DFT results

HgZn₅Ni₈Ge₂ (space group Cmmm) (+0.8% biaxial strain parallel to (001)) was studied in r²SCAN, where its lattice constant a equals 6.498 Å, its lattice constant b equals 10.98 Å, its lattice constant c equals 5.508 Å, its density equals 9.656 g/cm³, its mean distance to the nearest neighbour equals 2.482 Å and its shortest distance from Ni to its first shell of neighbours equals 2.450 Å.

TaZrYO₆ (space group P3̄1c) was studied in SevenNet-l3i5 (machine-learned potential), where its formation energy equals -3.2 eV/atom.

Within TM, NbZrCN (space group Pmma) (+1% biaxial strain parallel to (001)) is found to have a volume of 12 Å³/atom.

Within GGA-PBEsol, Ir2CoAl3 (space group P4/mmm) is found to have a volume of 13 Å³/atom.

Within GGA-PBEsol, wurtzite cadmium(II) oxide (uniaxial strain ε = +2% along [112̄0]) is found to have a lowest optical phonon at the zone centre (negative if imaginary) of 55.44 cm⁻¹.

Within GGA-PBEsol, Hg₃PbTe₄ (space group Amm2) (atomic ordering with Imm2 symmetry) is found to have a density of 7.313 g/cm³, a mean distance to the nearest neighbour of 2.866 Å, a lattice constant a of 4.665 Å, a lattice constant b of 9.619 Å and a lattice constant c of 13.35 Å.

Within HSE, orthorhombic tridymite (SiO2) (space group C2221) is found to have a longest distance from Si to its first shell of neighbours of 1.609 Å.

C₄H₄N₈O₂ (space group P2₁/c) was studied in N12-SX, where its theoretical band gap equals 3.4 eV.

MgAl10O16 (space group R3m) (+1.6% uniaxial strain along [1-100], other dimensions held) was studied in GGA-PBEsol, where its energy relative to the unstrained cell equals 2.602 meV/atom and its uniaxial stress, positive in tension equals 5.965 GPa.

Within SevenNet-0 (machine-learned potential), CdGa3 (space group Cmmm) (+1% uniaxial strain along [010]) is found to have a volume of 20 Å³/atom.

Within SCAN, Al₄CuIr₂ (space group R3̄m) (remark: doubtful: it includes the strain energy of another functional's geometry) is found to have a formation energy of -0.9 eV/atom.

C12H12O4 (space group C2/m) (at 4.5 GPa) was studied in HSE06+D3(BJ), where its theoretical smallest direct gap equals 5.769 eV.

Within MACE-MPA-0 (machine-learned potential), trinickel nitride (space group P6₃22) is found to have a volume of 10 Å³/atom.

Within HSE, MgCa₂Te₃ (space group Immm) (remark: doubtful) is found to have an electron effective mass of 0.35 m_e.

Within r²SCAN, Cs₃ClBr₂ (space group P3̄m1) is found to have a formation energy of -2.2 eV/atom.

V (space group Im-3m) (+2.25% uniaxial strain along [111], other dimensions held) was studied in EV93, where its density of states within about 0.2 eV of the Fermi level equals 1.811 states/eV per atom and its mean Fermi velocity equals 3.817 10⁵ m/s.

AlGa₅P₂Sb₄ (space group C2) was studied in r²SCAN, where its formation energy equals -0.3 eV/atom.

Within r²SCAN, SnTi₂PbO₆ (space group Amm2) (uniaxial strain ε = -1.5% along [100]) (remark: doubtful) is found to have a hole mass (harmonic mean over directions) of 0.616 m_e.

In the lab, AgAlS2 (I-42d) at ambient pressure shows a volume of 20.80 Å³/atom (diffraction). chalcopyrite AgAlS2 (space group I-42d) (at 1 GPa) was studied in OFR2, where its volume equals 21 Å³/atom.

Within GGA-PBEsol, VAsSiO (space group Pmma) is found to have a magnetic moment of 0.3 μB/atom.

Within rVV10, C₄H₂₀Cl₆Ir₂O₆ (space group P1̄) (+1.6% equibiaxial strain in (001), other strain components zero) (remark: doubtful) is found to have a hole mass (harmonic mean over directions) of 8.912 m_e.

LaNiSb2 (space group P4/nmm) was studied in GGA-PBEsol, where its volume equals 24 Å³/atom.

MoCu₂Cl₆ (space group R3̄) was studied in PBEsol+DMFT (remark: doubtful: differences from other cells or methods may come from unequal k-meshes, smearings or other settings), where its largest lasting moment of a d shell in the paramagnet equals 2.045 μB and its largest instantaneous moment of a d shell equals 2.525 μB.

Mg5PdIn2 (space group I4/mmm) (-1% biaxial strain in the (001) plane) was studied in mBEEF, where its volume equals 20 Å³/atom.